Sc4PbGe3 in Cm, no. 8 was studied in GGA-PBEsol, where its density of electronic states g(E) within roughly 0.4 eV on either side of the Fermi level equals 0.546 states/eV per atom, its maximum phonon frequency at Γ (simulation cell) equals 274.6 1/cm and its enthalpy of mixing ΔH_mix from the Cmcm end members ScPb and ScGe equals 65.86 meV atom⁻¹.
Within DFT-LDA, Zr2SSe2Te in Pm, no. 6 is found to have a density of electronic states g(E) within roughly 0.4 eV on either side of the Fermi level of 0.183 states/eV per atom.
MoRu3 in Pm-3m, no. 221 was studied in HSE, where its density of electronic states g(E) within roughly 0.4 eV on either side of the Fermi level equals 0.711 states/eV per atom and its maximum phonon frequency at Γ (simulation cell) equals 229.6 1/cm.
Experiment gives BaMn2Sb2 (tetragonal ThCr2Si2-type, I4/mmm) an ordered moment of 3.83 μB (single crystal, for Mn, 6 K, single-crystal neutron diffraction). Within DFT-LDA, BaMn2Sb2 in Fmmm, no. 69 is found to have a density of electronic states g(E) within roughly 0.4 eV on either side of the Fermi level of 1.028 states/eV per atom, a spin polarization near the Fermi level of -26.79 % and a largest single-site spin moment (m_max) of 3.180 μB.
Within optB88-vdW, Hf3V3C5N in P4/mmm, no. 123 is found to have a density of electronic states g(E) within roughly 0.4 eV on either side of the Fermi level of 0.564 states/eV per atom and a largest single-site spin moment (m_max) of 0.494 μB.
W3Zn2CdAl6 in Fmmm, no. 69 was studied in HSE12s, where its density of electronic states g(E) within roughly 0.4 eV on either side of the Fermi level equals 0.064 states/eV per atom and its maximum phonon frequency at Γ (simulation cell) equals 399.1 1/cm.
Within optB86b-vdW, Hf2Ti2AsSb in I4mm, no. 107 is found to have a density of electronic states g(E) within roughly 0.4 eV on either side of the Fermi level of 0.631 states/eV per atom.
Within DFT-LDA, FeTaTeSe2 in Pm, no. 6 (remark: not the ground state) is found to have a density of electronic states g(E) within roughly 0.4 eV on either side of the Fermi level of 0.674 states/eV per atom, a spin polarization near the Fermi level of -30.95 % and a largest single-site spin moment (m_max) of 2.338 μB.